Calculated properties

* Bi$_{2}$Sn$_{3}$Te$_{6}$ [R$\bar{3}$m]: r²SCAN+rVV10 net magnetization 0.00 μ_B/atom
* MoFeSi [Pnma]: DFT (r2SCAN) mean atomic volume 13.1 Å3/atom
* ZnGa$_{4}$As$_{4}$S [R3m]: a fit to the RPA's screening (on r²SCAN's bands) range-separation parameter of the model dielectric function 1.21 Å⁻¹
* Cu$_{2}$MnSiS$_{4}$ [I$\bar{4}$]: DFT (r2SCAN) bulk modulus B$_{0}$ 81 GPa
* Ba$_{2}$ZnSb$_{2}$ [Ibam]: Boltzmann equation in r²SCAN ratio of coherence conductivity κ$_{c}$ to total lattice thermal conductivity κ$_{L}$ at 300 K (BTE with the r2SCAN functional) 6.75 %, κ$_{ph}$ anisotropy ratio (max/min, 300 K, r2SCAN-BTE) 1.41, lattice thermal conductivity along the least conductive direction at 300 K (r2SCAN) 1.20 W m⁻¹ K⁻¹, average phonon linewidth-to-frequency ratio at 300 K from the Boltzmann transport equation with r2SCAN 1.88 %, isotropic average of the lattice thermal conductivity tensor at 300 K (Boltzmann transport, r2SCAN meta-GGA) 1.45 W m⁻¹ K⁻¹
* Na$_{2}$CdTeS [Ima2]: DFT (r2SCAN) net magnetization 0.00 μ_B/atom
* UNiIr$_{2}$ [P4/mmm], wavelength: 633, thickness: 10: r²SCAN, from the optical spectrum ω$_{p}$,intra 3.30 eV
* Mg$_{3}$TeSe$_{2}$(130) [Immm]: r²SCAN+rVV10 surface energy γ 0.45 J/m²
* AgScS$_{2}$ [P$\bar{3}$m1]: DFT (r2SCAN) calculated density 4.67 g/cc, energy above the convex hull of competing phases -4 meV atom⁻¹, cohesive energy (E$_{coh}$) 4.61 eV per atom
* Zn2InGaO5 [P63/mmc]: DFT (r2SCAN) E$_{form}$ -1.83 eV per atom
* Zr3TiO8 [I-42m]: an optimally tuned hybrid (PBE-based) tuned short-range exact-exchange mixing parameter 24.1 %, second central moment of the Wannier function used in the tuning procedure 1.11 Å²
* Ho1 K2 O8 P2 Rb1 [P-3m1, #164]: DFT (r2SCAN) (remark: without LO-TO splitting) highest optical phonon frequency at Γ 1181 1/cm
* BaCdGeTe$_{4}$ [Ama2]: hybrid DFT (HSE06) calculated band-gap energy 1.22 eV
* MgGa$_{2}$SiN$_{4}$ [I$\bar{4}$2m]: DFT (r2SCAN) G 111 GPa, E 280 GPa
* Ca$_{6}$N$_{3}$I$_{2}$Cl [P$\bar{3}$m1]: DFT (r2SCAN) G 38 GPa, E 95 GPa
* CuGa$_{3}$As$_{2}$Se$_{2}$ [P$\bar{4}$m2]: phonons at Γ and the response to a field (r²SCAN+rVV10) ε$_{s}$ (AMSET input) 13.3, effective polar-mode energy E$_{po}$ 31 meV
* Ti2C [Fd-3m]: DFT (r2SCAN) E$_{form}$ -0.75 eV per atom
* GdNiC$_{2}$ [Amm2]: r²SCAN, quasi-harmonic to first order average linear CTE at 300 K (r2SCAN) 7.8 ppm/°C, mean α$_{L}$ (r²SCAN, 300–1000 K) 8.9 ppm/°C, r2SCAN Grüneisen parameter γ at 300 K 1.36, (∂P/∂T)_V at 300 K (r2SCAN) 3.48 MPa/K
* V$_{4}$W$_{3}$Al [Pmmm]: the bands' velocities (r²SCAN, with PBEsol's spin-orbit correction) plasma frequency ω$_{p}$ (r²SCAN, with any spin-orbit correction) 3.30 eV
* Heusler Rh2CuSn [Fm-3m]: DFT (r2SCAN) 300 K resistivity of 8-nm-wide square nanowires calculated with the r²SCAN functional 26.8 μΩ-cm
* orthorhombic CaGeO$_{3}$ perovskite: DFT (r2SCAN) mean atomic volume 10.4 Å3/atom [observed: volume 10.32 Å³/atom (diffraction)]
* AgZn2GaO4 [I-42m]: DFT (r2SCAN) net magnetization 0.00 μ_B/atom
* Sc3AsTe [P21/m], (10-1) surface: r²SCAN+rVV10 work function 3.30 eV
* Na$_{2}$ZnSiO$_{4}$ [Pc]: DFT (r2SCAN) G 35 GPa, E 91 GPa